| Crystal | Space group | Case | expt. | Functional | Remark | Result |
|---|---|---|---|---|---|---|
| Hf$_6$NbCr$_2$In$_3$ | Cmmm, No. 65 | - | - | r2SCAN+rVV10 | - | average DOS within approximately ±0.4 eV of the Fermi level 0.683 states/eV per atom; Hf$_2$CrIn–Hf$_2$NbIn mixing energy (P4/mmm endmembers as reference) 18.24 meV atom⁻¹ |
| NaBi$_2$TaO$_6$ | R3, No. 146 | - | - | mBEEF | - | calculated smallest valence-to-conduction band gap at the same k-point 3.634 eV |
| Nb8Ir | I4/mmm | - | - | SevenNet-l3i5 (machine-learned potential) | - | lowest zone-center optical phonon frequency (negative if imaginary) 78.52 cm-1 |
| Sn$_3$Si$_7$ | I$\bar{4}$m2, No. 119 | - | - | GFN1-xTB (tight binding) | - | mean atomic volume 25.0 Å3/atom |
| Cu$_2$MnGeSe$_3$Te | Cm, No. 8 | - | - | vdW-DF | - | average DOS within approximately ±0.2 eV of the Fermi level 0.107 states/eV per atom; spin polarization near the Fermi level -4.57 %; largest local spin magnetic moment μ$_{spin}$ 4.309 Bohr magnetons |
| HfPdGe | F$\bar{4}$3m, No. 216 | - | - | PBEsol | - | lowest zone-center optical phonon frequency (negative if imaginary) 172.4 cm-1; average high-frequency dielectric constant 18.53; isotropically averaged refractive index n(λ → ∞) 4.305; birefringence n$_∥$ − n$_⊥$ relative to the optic axis 0.000 |
| YZrCu$_2$ | Amm2, No. 38 | on the lattice of YZrPd2 | - | HISS | - | average DOS within approximately ±0.2 eV of the Fermi level 0.641 states/eV per atom; Fermi velocity averaged over the Fermi surface 2.953 10⁵ m/s |
| ZrTaRu$_2$ | P4/mmm, No. 123 | - | - | PBEsol | - | average DOS within approximately ±0.2 eV of the Fermi level 0.819 states/eV per atom; Fermi velocity averaged over the Fermi surface 3.795 10⁵ m/s; shear modulus (VRH average) 68.16 GPa; Hill Young's modulus E$_H$ 185.8 GPa; single-crystal elastic constant C11 366.3 GPa; single-crystal elastic constant C12 143.3 GPa |
| Zn2SnSiAs4 | I-42m | +0.8% biaxial strain in the (001) plane | - | PBEsol | - | calculated E$_{gap}$ 0.00 eV |
| Zn$_6$Se$_5$S | P31m, No. 157 | - | - | optB86b-vdW+U | - | CBM effective mass 0.13 m₀ |
| Al$_2$WO$_6$ | P$\bar{3}$1m, No. 162 | -1.2% biaxial strain in the (0001) plane | - | r2SCAN | - | lowest zone-center optical phonon frequency (negative if imaginary) 270.5 cm-1; average high-frequency dielectric constant 4.827; isotropically averaged refractive index n(λ → ∞) 2.197; birefringence n$_∥$ − n$_⊥$ relative to the optic axis 0.178 |
| Ag$_2$MgSiO$_4$ | I$\bar{4}$2m, No. 121 | - | - | r2SCAN+rVV10 | - | calculated smallest valence-to-conduction band gap at the same k-point 1.372 eV |
| MnPbF$_6$ | P$\bar{1}$, No. 2 | on the lattice of MnSnF6 | - | vdW-DF2 | - | net magnetic moment μ 0.00 μB per atom |
| Al$_2$TeSe$_4$ | I4/m, No. 87 | -3% uniaxial strain along [110], other dimensions held | - | LDA | doubtful: the k-points may have missed a band edge, or a crossing of bands | calculated smallest valence-to-conduction band gap at the same k-point 1.650 eV |
| ScBa2TaO6 | Amm2 | - | ScBa2TaO6 (Fm-3m): band gap = 4.66 eV (powder, diffuse reflectance) | sX-LDA | - | calculated E$_{gap}$ 2.39 eV |
| CsAg2CeCl6 | R3 | constrained to the CsNa2CeCl6 lattice | - | MACE-MPA-0 (machine-learned potential) | without LO-TO splitting | highest phonon wavenumber at q = 0 (without LO–TO splitting) 219 cm-1 |
| Cr$_2$GaB | P6$_3$/mmc, No. 194 | - | - | PBEsol | - | incompressibility 192 GPa |
| SnSi$_7$ | Pmm2, No. 25 | - | - | r2SCAN | - | lowest zone-center optical phonon frequency (negative if imaginary) 87.72 cm-1; average κ$_L$ at 300 K 45.22 W/(m·K); Tr(κ$_L$)/3 at 300 K with zero isotopic mass variance 49.10 W/(m·K) |
| Li2ScRhO4 | P2/m | - | - | PBEsol | - | incompressibility 124 GPa |
| dolomite-type SrMgC$_2$O$_6$ | - | - | - | PBEsol | - | lowest zone-center optical phonon frequency (negative if imaginary) 91.80 cm-1; average high-frequency dielectric constant 2.763; isotropically averaged refractive index n(λ → ∞) 1.662; birefringence n$_∥$ − n$_⊥$ relative to the optic axis -0.183 |
| CaLaRu2Sn2 | P4mm | +4.5% biaxial strain in the (001) plane | - | PBEsol | - | lowest zone-center optical phonon frequency (negative if imaginary) 67.10 cm-1 |
| GaAlN2 | P3m1 | at 3 GPa | - | LDA | - | CBM effective mass 0.25 m₀ |
| Be2Zn3Se4Te | R3m | -3% biaxial strain in the (11-20) plane | - | SevenNet-0+D3(BJ) (machine-learned potential) | - | strain energy per atom 12.83 meV atom⁻¹; mean in-plane normal stress in the tension-positive convention -3.170 GPa |
| Ag$_3$Al | Pm$\bar{3}$m, No. 221 | on the lattice of Ag3In | unstrained Ag3Al (P4332): resistivity = 36.4 μΩ cm (298 K) | r2SCAN | - | intrinsic resistivity at 300 K 10.7 μΩ cm |